First-principles data

cubic ordered Mg2Sn0.5Si0.5O4 [#216] by MACE-MPA-0 (machine-learned potential) -> min. optical phonon freq. at Γ (imag. as negative) 162.9 cm-1
hexagonal CeNi5 [#191], optimized at 12 GPa from an initial P6/mmm cell by PBEsol -> average DOS within approximately ±0.4 eV of the Fermi level 1.171 states/eV per atom, near-EF spin polarization -13.93 %
AlGaP2 [P-4m2], -0.75% uniaxial strain along [110] by PET-OMAD-S (machine-learned potential) -> cell volume per atom 20 Å^3/atom
hexagonal ordered VW0.5Mo0.5Te4 [#187] by PBE -> average DOS within approximately ±0.4 eV of the Fermi level 0.312 states/eV per atom, near-EF spin polarization -16.18 %, maximum local spin moment 1.281 Bohr magnetons
hexagonal ZrReS2Te2 [#187], at a pressure of 0.5 GPa by r²SCAN+rVV10 -> theoretical electronic band gap 0.0 eV
tetragonal ordered AlAs0.5Sb0.5 [#115], -1% axial strain in the [100] direction by LDA -> cell volume per atom 25 Å^3/atom
TaNb3N4 [Imm2], +1.2% biaxial strain in the (001) plane by PBEsol -> theoretical electronic band gap 0.0 eV
MgZn2O3 [Cmc21], +1.6% uniaxial strain along [010], other dimensions held by rigid-ion Morse (force field) -> strain energy 1.840 meV per atom, tension-positive uniaxial stress 3.112 GPa
tetragonal EuGa4Al8 [#139] by PBE+U -> ΔEf 0.0 eV per atom
rhombohedral ordered Ge0.2Si0.8 [#160] by GFN1-xTB (tight binding) -> theoretical min. direct gap 1.074 eV
2H-WS2 [#194], +3% (0001) biaxial strain, out-of-plane dimension fixed by r²SCAN+rVV10 (remark: without LO-TO splitting) -> ω_max(Γ) 425 cm-1 [measured: WS2 (P63/mmc): highest zone-centre phonon = 438 cm⁻¹ (at 300 K, by infrared reflectance, on a pressed pellet)]
orthorhombic ordered In0.5Ga0.5P0.5As0.5 [#25], -0.5% equibiaxial strain in (100) by PBE -> min. optical phonon freq. at Γ (imag. as negative) 66.96 cm-1
monoclinic ZrS2 [#14], +0.8% equibiaxial strain in (010) by PBE0@PBE -> theoretical min. direct gap 2.634 eV
orthorhombic ordered PbTe0.75S0.25 [#65] by PBE -> average DOS within approximately ±0.4 eV of the Fermi level 0.298 states/eV per atom
V2InO4 [Fd-3m] by SevenNet-l3i5 (machine-learned potential) (remark: not the ground state) -> cell volume per atom 12 Å^3/atom
cubic TiAgGa2 [#225] by PBE -> bulk elastic modulus 90 GPa
monoclinic HfVO4 [#7] by HSE06 -> theoretical electronic band gap 2.5 eV
LuRu3C [Pm-3m], -2.4% biaxial strain in the (110) plane by PBEsol -> cell volume per atom 13 Å^3/atom
tetragonal Pb2MnHgO4 [#123] by PBE -> cell volume per atom 18 Å^3/atom
orthorhombic CuGaAl [#69] by PBEsol -> average DOS within approximately ±0.2 eV of the Fermi level 0.339 states/eV per atom
trigonal ordered ReS1.5Se0.5 [#156], lattice fixed to that of W2S3Se by PBE+D3(BJ) -> magnetization M 0.1 Bohr magnetons per atom
cubic CoNi3Si8 [#221], +4.5% shear, axes [001] and [110] by PBE -> strain energy 8.199 meV per atom, shear stress τ 4.389 GPa
NbWAs2P2 [Cm] by PET-OMat-S (machine-learned potential) -> bulk elastic modulus 141 GPa
WMo [Cmmm], +1.5% uniaxial strain along [001] by MACE-MPA-0 (machine-learned potential) -> cell volume per atom 16 Å^3/atom